Calculated properties

CeTeCl, (001) surface slab, about 8 Å thick, with Se for the outermost Te
functional: DFT-LDA
calculated band gap: 0.00 eV

NbAu4 in I4/m, (110) surface, 9.0 Å film
functional: HSE06 hybrid DFT
calculated band gap: 0.00 eV

monoclinic Hf2TiN2(001) slab in C2/m, 22.5 Å film
functional: MS1
calculated band gap: 0.00 eV

CsCl-type LaAg in Pm-3m
functional: HSE06 hybrid DFT
calculated band gap: 0.00 eV
observed: band gap = 0 eV (a metal, no gap)

tetragonal BaAg2GaGe(100) slab in P4/nmm, 6.8 Å film
functional: HSE06 hybrid DFT
calculated band gap: 0.00 eV

cubic AuCuSi in F-43m
functional: HSE06 hybrid DFT
calculated band gap: 0.00 eV

rhombohedral Cr2HfVN4 in R3m
functional: HSE06 hybrid DFT
calculated band gap: 0.00 eV

monoclinic Pb2GeBr6 in C2/m
functional: HSE06 hybrid DFT
calculated band gap: 2.77 eV

orthorhombic V2MoB4(100) slab in Immm, 7.5 Å film
functional: HSE06 hybrid DFT
calculated band gap: 0.00 eV

monoclinic MgPt2Si2(010) slab in C2/m, 3.4 Å film
functional: HSE06 hybrid DFT
calculated band gap: 0.00 eV

tetragonal YFe2BSi in I4mm
functional: PBEsol+DMFT
calculated band gap: 0.00 eV

VMo11 in Immm
functional: DFT-LDA
calculated band gap: 0.00 eV

orthorhombic PbSnS2 in Pmmn
functional: TASK
calculated band gap: 0.42 eV
observed: PbSnS2 (Pnma): optical gap = 1.05 eV

triclinic KC2N5H4O6 in P1
functional: DFT-LDA
calculated band gap: 2.52 eV

Mg2NiGa3 in Cmcm, (010) surface, 4.2 Å film
functional: HSE06 hybrid DFT
calculated band gap: 0.00 eV

monoclinic SrTeF6(100) slab in C2/m, 13.4 Å film
functional: HSE06 hybrid DFT
calculated band gap: 5.73 eV